Task: estimate the PET-OMat-S (machine-learned potential) result for monoclinic Tl2BiSbSe4 (C2/m).
Answer: formation energy -0.40 eV/atom

Task: estimate the rev-vdW-DF2 result for monoclinic Cs7K5In2As6 (Pm) (remark: doubtful: it includes the strain energy of another functional's geometry).
Answer: formation energy -0.40 eV/atom

Q: What does MACE-MPA-0 (machine-learned potential) give for a sheet of SnGeTe3Se?
A: The formation energy is -0.06 eV/atom.

Task: estimate the RPBE result for monoclinic Mg4SSeTe2 (Pm) (remark: doubtful: it includes the strain energy of another functional's geometry).
Answer: formation energy -1.07 eV/atom

Task: estimate the DFT (LDA) result for MgMn6Al2GaAs3 (P-6m2) (remark: doubtful: it includes the strain energy of another functional's geometry).
Answer: formation energy -0.10 eV/atom

Task: estimate the vdW-DF2 result for hexagonal hafnium nitride (P6_3/mmc) (remark: doubtful: it includes the strain energy of another functional's geometry).
Answer: formation energy -1.79 eV/atom
Experimentally, HfN (NaCl type, Fm-3m) has a formation enthalpy of -369.4 kJ/mol, or -1.914 eV/atom.

Task: estimate the PET-OMat-S (machine-learned potential) result for monoclinic GaAlNAs (Pm).
Answer: formation energy -0.47 eV/atom

Task: estimate the DFT-PBE result for trigonal diniobium carbide (P-3m1).
Answer: formation energy -0.57 eV/atom
As measured, Nb2C (β, hexagonal) has a formation enthalpy of -195.1 kJ/mol (298 K).

Q: What does SevenNet-l3i5 (machine-learned potential) give for orthorhombic AuSn2Sb2 (Aea2)?
A: The formation energy is -0.02 eV/atom.

Task: estimate the SevenNet-l3i5 (machine-learned potential) result for orthorhombic CsHClF (Ima2).
Answer: formation energy -1.82 eV/atom

Task: estimate the PW91 result for rhombohedral scandium oxide (R3m) (remark: doubtful: it includes the strain energy of another functional's geometry).
Answer: formation energy -3.55 eV/atom
Experiment gives Sc2O3 (Ia-3) a formation enthalpy of -1908.7 kJ/mol, or -3.9565 eV/atom (298 K).

Task: estimate the DFT-PBE result for cubic lutetium dihydride.
Answer: formation energy -0.65 eV/atom
Experiment gives LuH2 (Fm-3m) a formation enthalpy of -208 kJ/mol.

Q: What does DFT (r2SCAN) give for monoclinic Y2ScInGa2N6 (Cm)?
A: The formation energy is -0.97 eV/atom.

Q: What does DFT-PBE give for triclinic W2VMoSi8 (P-1) (remark: doubtful: it includes the strain energy of another functional's geometry)?
A: The formation energy is -0.39 eV/atom.

Task: estimate the rev-vdW-DF2 result for hexagonal InGa2N3 (P6_3/mcm).
Answer: formation energy 0.04 eV/atom

Task: estimate the DFT (LDA) result for monoclinic ordered Al0.5Ga0.5Cl3 (C2).
Answer: formation energy -1.66 eV/atom

Q: What does optB88-vdW give for monoclinic Cd3S2Te (C2/m)?
A: The formation energy is -0.57 eV/atom.

Q: What does DFT-PBE give for ilmenite-type lithium tantalate (R-3)?
A: The formation energy is -2.69 eV/atom.
In experiments on LiTaO3 (rhombohedral, R3c), the formation enthalpy is -1416 kJ/mol (powder, 298 K, oxide melt solution calorimetry with thermochemical cycle).

Task: estimate the r2SCAN+D3(BJ) result for trigonal Pt6Se5STe6 (P31m).
Answer: formation energy -0.40 eV/atom

Q: What does r2SCAN+rVV10 give for tetragonal ZrRuNiSi2 (I-4m2) (remark: doubtful: it includes the strain energy of another functional's geometry)?
A: The formation energy is -0.83 eV/atom.

Task: estimate the PBE+D3(BJ) result for a sheet of monoclinic ordered In0.5Ga0.5Se (Cm) (1 layer).
Answer: formation energy -0.45 eV/atom

Task: estimate the PET-OMAD-S (machine-learned potential) result for InSb7 (Im-3m).
Answer: formation energy 0.15 eV/atom

Q: What does DFT-PBE give for trigonal Te2MoO9 (P-3m1)?
A: The formation energy is -1.08 eV/atom.

Q: What does DFT-PBE give for β-gallium(II) sulfide (remark: doubtful: it includes the strain energy of another functional's geometry)?
A: The formation energy is -0.64 eV/atom.
As measured, it has a formation enthalpy of -194.1 kJ/mol (298 K).